Calculations on La3Ag in P63/mmc with AM05 yield a density of states within about 0.2 eV of the Fermi level of 1.263 states/eV per atom.
Calculations on AlBP2 in No. 115 with PBEsol+D3(BJ) yield a volume of 15.3 Å³ per atom.
With SCAN, we obtain for Hf3SnO8 in No. 156 a calculated band gap of 4.49 eV.
Calculations on InBAsSb in No. 25 with PW91 (remark: doubtful: it includes the strain energy of another functional's geometry) yield a formation energy of 0.28 eV per atom.
With PBE, we obtain for W3Mn in R-3m a calculated band gap of 0.00 eV.
With PET-OMat-S (machine-learned potential), we obtain for zinc-blende CdS in F-43m (+1.5% biaxial strain in the (110) plane, other dimensions held) an energy relative to the unstrained cell of 4.338 meV/atom and a mean in-plane stress, positive in tension of 1.706 GPa.
Calculations on monoclinic indium monoselenide in No. 12 (biaxial ε_∥ = +3.6%, (001) plane) with PET-MAD-S 1.6+D3(BJ) (machine-learned potential) yield a volume of 26.4 Å³ per atom.
With PET-OMAD-S (machine-learned potential), we obtain for HgZn2S2Te in No. 156 (remark: without LO-TO splitting) a highest zone-center phonon frequency of 309 cm⁻¹.
Calculations on hexagonal NiMg2 in No. 180 (biaxial ε_∥ = +1.2%, (11-20) plane) with EAM (force field) (remark: doubtful: it relaxed to a cell whose proportions differ from the given one's by over 8%) yield an energy relative to the unstrained cell of 1.245 meV/atom and a mean in-plane stress, positive in tension of 0.839 GPa.
Calculations on cesium bismuth bromide perovskite (+4.5% strain applied along the [1-100] axis) with PBEsol (remark: doubtful) yield a longest distance from Cs to its first shell of neighbours of 4.184 Å.
With PET-OMat-S (machine-learned potential), we obtain for HfNbV2O8 in P2 a lowest optical phonon at the zone centre (negative if imaginary) of -117.5 cm⁻¹.
Calculations on a 2D slab of ordered In0.5Ga0.5S (using the InGaSe2 cell parameters) with MS2 (remark: doubtful) yield an ionization potential of 6.41 eV.
Calculations on Bi4SnTe7 in No. 164 (biaxial ε_∥ = +2.4%, (0001) plane) with vdW-DF-C09 (remark: doubtful: the gap is so narrow that the bands may be inverted) yield a hole mass (harmonic mean over directions) of 0.070 m_e.
Calculations on Y2Mg3As4 in No. 215 (biaxial ε_∥ = -0.75%, (001) plane) with LDA yield a mean electron effective mass of 0.40 electron masses.
Calculations on Ge2Si in No. 156 (biaxial ε_∥ = +1.5%, (0001) plane) with Tersoff (force field) yield a volume of 22.2 Å³ per atom.
Calculations on a 2D slab of SbVSe4 (using the SbNbSe4 cell parameters) with PBEsol yield a density of states within about 0.2 eV of the Fermi level of 0.662 states/eV per atom, a spin polarisation near the Fermi level of 39.78 % and a largest spin moment on one atom of 0.811 μB.
With revPBE, we obtain for ordered HfS1.75Se0.25 in No. 156 (biaxial ε_∥ = -2.25%, (0001) plane) a mean electron effective mass of 0.42 electron masses.
With SevenNet-l3i5 (machine-learned potential), we obtain for Cu2YLaSb4 in No. 99 (biaxial ε_∥ = -1.2%, (110) plane) a volume of 23.8 Å³ per atom.
With HSE06, we obtain for Ti3SiO8 in C2/m a calculated smallest direct gap of 2.991 eV.
Calculations on aluminium niobate in No. 4 with WC (remark: doubtful) yield a mean electron effective mass of 2.53 electron masses.
Experimentally, Te (P3121) has a volume of 33.99 Å³/atom (diffraction). Calculations on tellurium in No. 123 with PET-OMAD-S (machine-learned potential) yield a volume of 31.1 Å³ per atom.
Calculations on Ti4Nb3Al9 in P4/mmm with revTPSS yield a volume of 16.0 Å³ per atom.
With PET-OMat-S (machine-learned potential), we obtain for MgMnOSe in Pm (+1% biaxial strain in the (010) plane) an energy relative to the unstrained cell of 1.391 meV/atom and a mean in-plane stress, positive in tension of 1.389 GPa.
With PBEsol, we obtain for Ru2CoNi in Fm-3m (at 6 GPa) (remark: doubtful) a density of states within about 0.2 eV of the Fermi level of 1.444 states/eV per atom.
Calculations on Al4Cu3Ti7 in No. 99 (biaxially strained by -3% in the (001) plane, cell otherwise fixed) with EAM (force field) yield an energy relative to the unstrained cell of 19.76 meV/atom and a mean in-plane stress, positive in tension of -7.184 GPa.
Calculations on SnHfO4 in No. 65 (+1% strain applied along the [001] axis) with PBE yield an energy relative to the unstrained cell of 1.217 meV/atom and a uniaxial stress, positive in tension of 3.197 GPa.
Calculations on Ga4Ni2O9 in No. 55 with PBE+U yield a formation energy of -1.64 eV per atom.
With HSE06, we obtain for ordered InSe0.5S0.5 in No. 187 a calculated band gap of 1.24 eV.
With GLLB-SC, we obtain for a 2D slab of germanium monosulfide (under an in-plane biaxial strain of +1.2%) a calculated band gap of 3.06 eV.
Calculations on ReSSe in No. 164 with PBE+D3(BJ) yield a density of states within about 0.2 eV of the Fermi level of 0.640 states/eV per atom.
As measured, CrN (Fm-3m) has a Young's modulus of 400 GPa (298 K). As measured, CrN (Fm-3m) has a C11 of 540 GPa (film, X-ray diffraction strain analysis of a polycrystalline coating) and a Poisson's ratio of 0.22 (film). With MACE-MPA-0 (machine-learned potential), we obtain for rock-salt chromium mononitride (remark: not the ground state) a shear modulus (Hill average) of 37.58 GPa, a Young's modulus (Hill average) of 103.8 GPa, an elastic constant C11 of 320.2 GPa, an elastic constant C12 of 58.19 GPa, an elastic constant C44 of 10.42 GPa and a Poisson's ratio (Hill average) of 0.381.
With r2SCAN, we obtain for ordered Sn0.25Si0.75C in No. 8 a density of 4.422 g/cm³, a mean distance to the nearest neighbour of 1.796 Å, a lattice constant a of 9.563 Å, a lattice constant b of 2.817 Å, a lattice constant c of 7.019 Å and a β of the conventional cell of 94.52 °.